NbCd3 (Pm-3m, #221) by r2SCAN => volume 19.6 Å³/atom; vs measured: volume = 18.72 Å³/atom (diffraction)
Cd2SeTe (R3m, #160), biaxially strained by -2.4% in the (0001) plane by SevenNet-0 (machine-learned potential) => volume 32.3 Å³/atom
10H-SiC (P3m1), +1% uniaxial strain along [1-100] by r2SCAN => volume 10.4 Å³/atom; vs measured: unstrained SiC (P3m1): volume = 10.34 Å³/atom (diffraction)
CaMgRb2F6 (Fm-3m, #225) by PET-OMat-S (machine-learned potential) => volume 16.0 Å³/atom
full-Heusler MnRh2Ti by PET-OMat-S (machine-learned potential) => volume 14.5 Å³/atom
KLi6BiO6 (R-3m), +1.5% uniaxial strain along [1-100] by PBE+D4 => volume 11.1 Å³/atom; vs measured: unstrained KLi6BiO6 (R-3m): volume = 10.65 Å³/atom (293 K, diffraction)
Sn2CGe (P-4m2, #115) by PET-OMAD-S (machine-learned potential) => volume 21.5 Å³/atom
β-quartz silica, biaxially strained by +1.5% in the (11-20) plane by PBE => volume 14.4 Å³/atom; vs measured: unstrained SiO2 (P6222): volume = 13.23 Å³/atom (diffraction)
marcasite-type nickel diantimonide, biaxially strained by -1.5% in the (010) plane by LDA => volume 19.9 Å³/atom; vs measured: unstrained NiSb2 (Pnnm): volume = 20.95 Å³/atom (diffraction)
YSc2InN4 (I-4m2, #119), biaxially strained by +1% in the (001) plane by PBE => volume 12.9 Å³/atom
Al2PAs (P3m1, #156), biaxially strained by -1.5% in the (11-20) plane by PBE+D3 => volume 21.4 Å³/atom
TaNi3 (Pmmn) by PET-OMat-S (machine-learned potential) => volume 12.3 Å³/atom; vs measured: volume = 12.34 Å³/atom (diffraction)
Al3As2Sb (P3m1, #156) by LDA => volume 24.3 Å³/atom
CoZnCrO4 (Imma, #74) by PBE+U => volume 10.3 Å³/atom
BaMoS4 (I41/a, #88) by r2SCAN => volume 28.6 Å³/atom
Ta4VC5 (I4/mmm, #139), uniaxially strained by +3% along [100] by PET-OMAD-S (machine-learned potential) => volume 10.7 Å³/atom